DFT results

We ran TPSSh on tetragonal B$_2$NP (P-4m2) (4 GPa) and found that its volume is 9 Å³ per atom.
We ran PET-OMAD-S (machine-learned potential) on hexagonal ZrSiC$_2$ (P6$_3$mc) and found that its shear modulus (Hill average) is 53.48 GPa, its Young's modulus (Hill average) is 144.2 GPa, its elastic constant C11 is 266.2 GPa, its elastic constant C12 is 82.21 GPa, its elastic constant C13 is 117.0 GPa and its elastic constant C33 is 255.5 GPa.
We ran SCAN+rVV10 on tetragonal AlTi$_2$YC (P4/mmm) (remark: doubtful: the cell and its end members may not have kept one structure) and found that its energy of mixing from Y3AlC and Ti3AlC in the Pm-3m structure is 157.7 meV/atom.
We ran DFT (PBEsol) on rhombohedral InCu$_2$ (R3m) (remark: doubtful) and found that its density of states within about 0.2 eV of the Fermi level is 0.335 states/eV per atom and its mean Fermi velocity is 8.722 10⁵ m/s.
When Li2Tl2STeSe2 (P1) is calculated with HSE06 hybrid DFT, the density is 5.529 g/cm³, the mean distance to the nearest neighbour is 2.542 Å, the lattice constant a is 5.985 Å, the lattice constant b is 6.152 Å, the lattice constant c is 7.361 Å and the mean distance from Te to its 4 nearest neighbours is 2.787 Å.
We ran r2SCAN+rVV10 on monoclinic Sn$_2$CdFeSbAs$_3$ (Cm) (remark: not the ground state; doubtful: it includes the strain energy of another functional's geometry) and found that its formation energy is 0.0 eV per atom.
When orthorhombic AlY$_2$Si$_3$ (Imm2) is calculated with MS2 (remark: doubtful: it includes the strain energy of another functional's geometry), the formation energy is -0.5 eV per atom.
We ran DFT (PBEsol) on monoclinic Lu$_2$Si$_2$S$_7$ (C2/m) (remark: without LO-TO splitting) and found that its highest zone-center phonon is 527 cm⁻¹.
When trigonal LaZn$_2$S$_3$ (P-3m1) is calculated with HSE06 hybrid DFT, the lowest optical phonon at the zone centre (negative if imaginary) is -60.58 cm⁻¹.
We ran AM05 on La3Ga2 (I4/mmm) and found that its volume is 27 Å³ per atom.
When zinc-blende InP (F-43m) is calculated with r2SCAN meta-GGA, the mean lattice thermal conductivity at 300 K is 77.83 W/(m K) and the mean lattice thermal conductivity at 300 K with a single isotope of each element is 78.69 W/(m K). When it is measured, the thermal conductivity is 68 W/(m K) (cubic, 300 K).
When Pb2Cd3SSe4 (Imm2) is calculated with DFT (PBEsol), the electron effective mass is 0.23 electron masses.
We ran r2SCAN+D3(BJ) on Ti3S2Se4 (P-3m1) and found that its volume is 21 Å³ per atom.
When SrLaO4 (Cm) is calculated with HSE06 hybrid DFT, the volume is 17 Å³ per atom.
When tetragonal Al$_6$CuCa (P4/mmm) is calculated with MACE-MPA-0 (machine-learned potential), the formation energy is -0.2 eV per atom.
We ran HSE06 hybrid DFT on monoclinic GaB$_3$Sb$_2$As$_2$ (Cm) (uniaxial strain ∥ [010]: -2%) (remark: doubtful: the gap is so narrow that the bands may be crossed or inverted) and found that its calculated smallest direct gap is 0.509 eV.
We ran vdW-DF-C09 on Heusler AlNi$_2$Mn and found that its formation energy is -0.4 eV per atom. Experiment gives AlNi2Mn (alloy, Pm-3m) a formation enthalpy of -128 kJ/mol (high-temperature direct reaction calorimetry).
When beta-MoGe$_2$ (I4/mmm) (+1.5% shear deformation between [001] and [100]) is calculated with PET-MAD-S 1.6 (machine-learned potential) (remark: without LO-TO splitting), the highest zone-center phonon is 252 cm⁻¹.
We ran HSE06 hybrid DFT on tetragonal BiTl$_2$OF$_5$ (I4mm) (remark: doubtful: two programs disagree under PBEsol) and found that its calculated band gap is 3.7 eV.
When tetragonal Ca$_2$LiNTe (P4/mmm) is calculated with LAK, the volume is 21 Å³ per atom.
We ran DFT (PBEsol) on trigonal Ag$_2$Cu$_2$CaBa (P-3m1) (remark: without LO-TO splitting) and found that its highest zone-center phonon is 191 cm⁻¹.
When BeAg2TiSe4 (I-42m) is calculated with DFT (PBEsol), the calculated band gap is 0.6 eV.
We ran r2SCAN meta-GGA on zinc-blende CdS (F-43m) and found that its volume is 25 Å³ per atom. In the lab, it shows a volume of 24.81 Å³/atom (diffraction).
When tetragonal CdRb$_2$F$_4$ (I4/mmm) is calculated with HSE06+BSE, the binding energy of the lowest direct exciton is 1.540 eV, the energy of the lowest bright exciton is 5.402 eV and the refractive index at 589 nm with excitons is 1.557.
When monoclinic V$_2$TaN (C2/m) is calculated with r2SCAN meta-GGA, the lattice constant a is 7.961 Å, the lattice constant b is 4.395 Å, the lattice constant c is 2.837 Å, the density is 9.994 g/cm³, the mean distance to the nearest neighbour is 2.012 Å and the β of the conventional cell is 96.33 °.
We ran SevenNet-0 (machine-learned potential) on tetragonal GaInAsSb (P4mm) (-0.75% (001) biaxial strain) and found that its volume is 27 Å³ per atom.
When K2GeSnBi2 (P3m1) is calculated with DFT (PBEsol), the lowest optical phonon at the zone centre (negative if imaginary) is 26.72 cm⁻¹.
When trigonal Cd$_2$BeTe$_3$ (P3m1) is calculated with GW (G₀W₀@HSE06), the calculated smallest direct gap is 2.308 eV.
We ran HSE12s on tetragonal Zn$_2$Cu$_2$LaB (P4/mmm) and found that its volume is 16 Å³ per atom.
We ran DFT-LDA on hexagonal Ni$_3$Sb (P6$_3$/mmc) and found that its volume is 12 Å³ per atom. As measured, Ni3Sb (Pmmn) has a volume of 13.02 Å³/atom (diffraction).
When half-Heusler PtScSb is calculated with r2SCAN meta-GGA, the formation energy is -1.3 eV per atom.
We ran Stillinger-Weber (force field) on HgZn3S3Se (R3m) and found that its bulk modulus is 82 GPa.